First-principles data

InAl2N3 [Cmc21, No. 36], +2% isotropic strain within the (001) plane by r²SCAN => calculated minimum direct band gap 2.500 eV
TaNbCN [P3m1, No. 156] by WC => near-Fermi-level density of states (DOS, window half-width ≈ 0.4 eV) 0.502 states/eV per atom
Hf2CN [Pm, No. 6], shear strain of +3.6% between the [001] and [100] directions by optB88-vdW => near-Fermi-level density of states (DOS, window half-width ≈ 0.4 eV) 0.224 states/eV per atom
HfSnGe2O8 [Cmm2, No. 35], -2.4% isotropic strain within the (010) plane by LDA => calculated Eg 2.07 eV
Mg2GeCo3O6 [P3m1] by CHGNet 0.3.0 (machine-learned potential) (remark: without LO-TO splitting) => maximum zone-center phonon frequency (no LO-TO splitting) 551 cm-1
Dy4NiGa12 [Im-3m, No. 229] by GGA-PBE => lattice parameter along the a axis 8.589 Å
SiC (carborundum) [P63/mmc, No. 194] by WC => near-Fermi-level density of states (DOS, window half-width ≈ 0.2 eV) 0.117 states/eV per atom
hexagonal trisodium antimonide [P63/mmc, No. 194] by HSE06 => calculated minimum direct band gap 1.055 eV [measured: band gap = 1.1 eV (α)]
CdZnTe2 [P3m1, No. 156], -1% isotropic strain within the (0001) plane by bond-order (force field) => V/N 30.3 Å3/atom
Mg2Zn3O5 [I-4m2, No. 119], at a pressure of 3 GPa by LDA => calculated minimum direct band gap 1.540 eV [measured: Zn0.6Mg0.4O (alloy, wurtzite, P63mc): optical gap = 4.35 eV (film, 298 K, approximate, excitonic absorption edge, barrier layers, optical transmittance)]
CuGa2Al3O8 [Cm], +2.25% shear strain between [001] and [010] by GGA-PBE (remark: doubtful: the gap is so narrow that the bands may be crossed or inverted) => calculated minimum direct band gap 0.042 eV
rock-salt cadmium(II) telluride by PET-OMAD-S (machine-learned potential) (remark: without LO-TO splitting) => maximum zone-center phonon frequency (no LO-TO splitting) 84 cm-1 [measured: CdTe (F-43m): highest zone-centre phonon = 141 cm⁻¹ (Raman scattering)]
Ta2O5 [Pmm2], +1% uniaxial strain along [001] by mBJ => mh* (harmonic average over directions) 2.041 m_0
Mn2VSbTe5, sheet by GGA-PBEsol (remark: doubtful) => work function φ 4.97 eV
TaVO5 [I4mm, No. 107], in the unit cell of TaNbO5 by optB88-vdW (remark: doubtful: the gap is so narrow that the bands may be crossed or inverted) => calculated minimum direct band gap 0.073 eV
In3Li5O4 [P2, No. 3] by r²SCAN => average of the 2 shortest interatomic distances from the Li site 1.845 Å
Sr2TiNbO6 [P4/mmm, No. 123], +1% uniaxial strain parallel to [100] by PET-MAD-S 1.6 (machine-learned potential) => V/N 12.7 Å3/atom
CdI2 (cadmium(II) iodide), two-dimensional (2D) nanosheet by GGA-PBEsol => formation energy per atom -0.76 eV atom⁻¹
AgInOSe [P3m1, No. 156] by GGA-PBE => near-Fermi-level density of states (DOS, window half-width ≈ 0.2 eV) 0.468 states/eV per atom
CaScGa8 [C2/m, No. 12] by optB88-vdW (remark: doubtful: it includes the strain energy of another functional's geometry) => formation energy per atom -0.27 eV atom⁻¹
BaSrTi2O6 (BST 50/50) [Cm, No. 8], under biaxial strain of +3% in the (001) plane, other dimensions fixed by r²SCAN => calculated Eg 2.91 eV [measured: Ba0.5Sr0.5TiO3 (alloy, Pm-3m): optical gap = 3.05 eV (film, spin-coated at 5500 rpm on Si, annealed at 850 C, Tauc plot from reflectance)]
NaHg2 [Fd-3m] by GGA-PBEsol => near-Fermi-level density of states (DOS, window half-width ≈ 0.2 eV) 0.360 states/eV per atom
PbHfO3 (lead hafnium oxide) [I4/m, No. 87], +1% isotropic strain within the (001) plane by GGA-PBEsol => lattice parameter along the a axis 13.11 Å, lattice constant c 3.922 Å, ρ 8.542 g/cm3, nearest-neighbor distance averaged over all atoms 2.014 Å, minimum distance from O to its nearest neighbors 1.918 Å, distance from oxygen to the furthest atom in its first coordination sphere 2.049 Å
orthorhombic zinc silicon nitride [Pna21, No. 33], +2% isotropic strain within the (010) plane by PET-MAD-S 1.6 (machine-learned potential) => V/N 10.6 Å3/atom